Computed values

zincblende SnGe (-0.8% biaxial strain in the (001) plane) was studied in MACE-MPA-0 (machine-learned potential), where its volume per atom equals 28.3 Å3/atom. rocksalt barium telluride (Fm3̄m, No. 225) was studied in rev-vdW-DF2, where its volume per atom equals 43.6 Å3/atom. Measurements on BaTe (Fm-3m) find a volume of 42.62 Å³/atom (diffraction). TiSnS₄ (I4̄, No. 82) was studied in DFT (PBEsol), where its volume per atom equals 25.3 Å3/atom. Within PET-MAD-S 1.6 (machine-learned potential), calcium selenide (P6₃/mmc, No. 194) is found to have a volume per atom of 32.0 Å3/atom. Within rSCAN, rock-salt BaS (Fm-3m) (at 2 GPa) is found to have a volume per atom of 31.9 Å3/atom. Experiment gives BaS (Fm-3m) at ambient pressure a volume of 32.58 Å³/atom (diffraction). B2 CuPd (Pm-3m) was studied in optB86b-vdW, where its volume per atom equals 13.3 Å3/atom. When CuPd (Pm-3m) is measured, the volume is 13.34 Å³/atom (diffraction). alpha-aluminum was studied in RPBE, where its volume per atom equals 16.7 Å3/atom. In experiments on it, the volume is 16.41 Å³/atom (diffraction). Within DFT (PBE), purple plague (AuAl₂) (Fm3̄m, No. 225) is found to have a volume per atom of 18.8 Å3/atom. When AuAl2 (Fm-3m) is measured, the volume is 18.00 Å³/atom (diffraction). Within DFT (PBEsol), Ag (Fm-3m) is found to have a volume per atom of 16.6 Å3/atom. In the lab, Ag (Fm-3m) shows a volume of 16.87 Å³/atom (diffraction). TiWRuCu (P4mm, No. 99) was studied in r²SCAN+SOC, where its volume per atom equals 14.3 Å3/atom. Within rVV10, cubic potassium tantalate (-3% uniaxial strain along [001]) is found to have a volume per atom of 12.8 Å3/atom. In the lab, unstrained KTaO3 (Pm-3m) shows a volume of 12.69 Å³/atom (298 K, diffraction). Within DFT (PBEsol), SbAuPdSn (P3m1, No. 156) is found to have a volume per atom of 21.3 Å3/atom. HgF2 (Fm-3m) was studied in r2SCAN meta-GGA, where its volume per atom equals 14.3 Å3/atom. Measurements on it find a volume of 14.17 Å³/atom (diffraction). Within PET-OMAD-S (machine-learned potential), HfTi₂N₃ (I4/mmm, No. 139) is found to have a volume per atom of 10.1 Å3/atom. β-mercury sulfide (F4̄3m, No. 216) was studied in Stillinger-Weber (force field), where its volume per atom equals 25.1 Å3/atom. Experimentally, it has a volume of 25.05 Å³/atom (diffraction). Within DFT-LDA, MgCdSe₂ (P3m1, No. 156) is found to have a volume per atom of 26.2 Å3/atom. Within SevenNet-l3i5 (machine-learned potential), MgZnSe₂ (P3m1, No. 156) (-1.5% biaxial strain in the (0001) plane) is found to have a volume per atom of 24.9 Å3/atom. Within PET-OMat-S (machine-learned potential), CsCl-type RuGa is found to have a volume per atom of 13.9 Å3/atom. As measured, RuGa (Pm-3m) has a volume of 13.64 Å³/atom (diffraction). Hf₂N₂S (P3̄m1, No. 164) (at 9 GPa) was studied in PET-OMAD-S (machine-learned potential), where its volume per atom equals 13.3 Å3/atom. RhCuAl2 (P4/mmm) was studied in DFT-LDA, where its volume per atom equals 12.8 Å3/atom. Within DFT (PBEsol), Al₂PAs (P4̄m2, No. 115) is found to have a volume per atom of 21.6 Å3/atom. rock-salt PbTe (Fm-3m) was studied in r2SCAN meta-GGA, where its volume per atom equals 34.9 Å3/atom. Measurements on it find a volume of 33.90 Å³/atom (diffraction). Within PET-OMAD-S (machine-learned potential), chalcopyrite zinc tin arsenide is found to have a volume per atom of 25.1 Å3/atom. Experiment gives it a volume of 25.04 Å³/atom (diffraction). Within PET-OMAD-S (machine-learned potential), sudburyite (palladium antimonide) (P6₃/mmc, No. 194) (+3% biaxial strain in the (0001) plane) is found to have a volume per atom of 20.8 Å3/atom. Experimentally, unstrained PdSb (P63/mmc) has a volume of 20.10 Å³/atom (diffraction). Within r2SCAN meta-GGA, TiAgGa₂ (P6̄m2, No. 187) is found to have a volume per atom of 16.4 Å3/atom. Within DFT (PBEsol), Hf₂VTiN₄ (I4/mmm, No. 139) (remark: not the ground state) is found to have a volume per atom of 10.4 Å3/atom. zirconium silicon telluride (P4/nmm, No. 129) was studied in DFT (PBEsol), where its volume per atom equals 20.8 Å3/atom. Experiment gives it a volume of 21.58 Å³/atom (diffraction). Within RPBE, zinc germanium nitride (R3̄m, No. 166) is found to have a volume per atom of 10.2 Å3/atom. Experimentally, ZnGeN2 (Pna21) has a volume of 11.40 Å³/atom (diffraction). Within Stillinger-Weber (force field), zincblende cadmium telluride (-3% uniaxial strain along [001]) is found to have a volume per atom of 34.0 Å3/atom. Experiment gives unstrained CdTe (F-43m) a volume of 34.01 Å³/atom (diffraction). half-Heusler HfNiSn (F-43m) was studied in DFT-LDA, where its volume per atom equals 17.8 Å3/atom. In the lab, HfNiSn (F-43m) shows a volume of 18.76 Å³/atom (diffraction). rock-salt SrSe (Fm-3m) was studied in optB88-vdW, where its volume per atom equals 30.7 Å3/atom. As measured, SrSe (Fm-3m) has a volume of 30.23 Å³/atom (diffraction). AgCuTi (P3m1, No. 156) was studied in r2SCAN meta-GGA, where its volume per atom equals 15.4 Å3/atom.